DFT results

1. Cd2Mn3O8 in No. 12, at the lattice parameters of Zn2Mn3O8: PBEsol maximum site-projected spin moment 2.368 μ_B
2. In2Ga3P5 in R3m: AM05 cell volume per atom 22.2 Å^3/atom
3. RbTiSSe in No. 25: PBE D(E) averaged from about 0.2 eV below to about 0.2 eV above EF 0.574 states/eV per atom, average vF 1.262 10⁵ m/s, spin polarization P close to the Fermi level 94.09 %, maximum site-projected spin moment 1.183 μ_B
4. Pd3IrPt2Ge3 in No. 6, +3% (010) biaxial strain: PBEsol cell volume per atom 15.1 Å^3/atom
5. AlZrTaC3 in No. 12: PBE heat of formation -0.36 eV/atom
6. GeSiO4 in P21/c, +1% uniaxial strain along [001]: PBEsol average electron effective mass 0.34 m0
7. NaTi2CAs in P4mm, -3.6% uniaxial strain along [100]: RPBE cell volume per atom 20.3 Å^3/atom
8. ZrTiO4 in P21/m, at 3 GPa: LDA (remark: doubtful: the cell's symmetry or starting geometry may have kept it from a lower structure) orientationally averaged effective hole mass (harmonic average) 2.432 m0
9. MnHgS2 in No. 156: MACE-MPA-0 (machine-learned potential) (remark: not the ground state) Hill shear modulus 12.66 GPa, Hill-averaged Young's modulus 34.82 GPa, C11 62.14 GPa, C12 40.23 GPa, C13 33.95 GPa, C33 79.95 GPa
10. tetragonal BaTiO3 in P4mm, -1% uniaxial strain along [001]: GW (G₀W₀@LDA) theoretical E_gap 3.37 eV [experiment: unstrained BaTiO3 (tetragonal, P4mm): band gap = 3.3 eV]
11. W3MoSe12 in No. 75, at p = 4 GPa: PBE+D3(BJ) cell volume per atom 24.2 Å^3/atom
12. Hf2WVO8 in No. 12, (001) plane strained biaxially by -3%, remaining dimensions unchanged: PBE average nearest-neighbor distance 1.973 angstrom, smallest first-neighbour distance of tungsten 1.945 angstrom, longest W bond length in the first coordination shell 1.964 angstrom
13. MnFeNi2 in No. 47, (001) plane strained biaxially by +2%, remaining dimensions unchanged: MEAM (force field) E(ε) − E(0) 11.00 meV atom⁻¹, average in-plane stress (σxx + σyy)/2 (tensile > 0) 7.213 GPa
14. CuFe in No. 187: SevenNet-0 (machine-learned potential) bulk modulus B0 125 GPa
15. BiCoS3 in P4mm, +1% uniaxial strain along [001]: LDA D(E) averaged from about 0.2 eV below to about 0.2 eV above EF 0.746 states/eV per atom, E(ε) − E(0) 0.039 meV atom⁻¹, axial stress under uniaxial loading (tensile positive) 0.490 GPa
16. Zn2SeTe in No. 3, +2.4% (100) biaxial strain: Stillinger-Weber (force field) (remark: doubtful: it relaxed to a cell whose proportions differ from the given one's by over 8%) E(ε) − E(0) 11.14 meV atom⁻¹, average in-plane stress (σxx + σyy)/2 (tensile > 0) 2.556 GPa
17. BiAs3Se2Te4, 2D form, at the lattice parameters of BiSb3Se2Te4: PBE wavenumber of the lowest-lying optical phonon at the Brillouin zone centre (negative if imaginary) -68.23 1/cm
18. 1T-HfSe2 in No. 164, -1% (0001) biaxial strain: r²SCAN+rVV10 theoretical E_gap 0.66 eV [experiment: unstrained HfSe2 (P-3m1): band gap = 1.1 eV]
19. Al3Sb in No. 139: PBE+D3(BJ) C44 5.50 GPa
20. Sc3Y2GaN6 in No. 146, at the lattice parameters of Sc3In2GaN6: PBE static dielectric constant ε0 13.1
21. Ga5N2P3 in No. 44: PBEsol heat of formation -0.32 eV/atom
22. niningerite (MgS): revPBE cell volume per atom 18.3 Å^3/atom [experiment: volume = 17.61 Å³/atom (diffraction)]
23. monoclinic AlNbO4: r²SCAN theoretical E_gap 3.95 eV
24. chalcopyrite CdSiAs2, +4.5% (001) biaxial strain: r²SCAN E(ε) − E(0) 23.36 meV atom⁻¹, average in-plane stress (σxx + σyy)/2 (tensile > 0) 3.299 GPa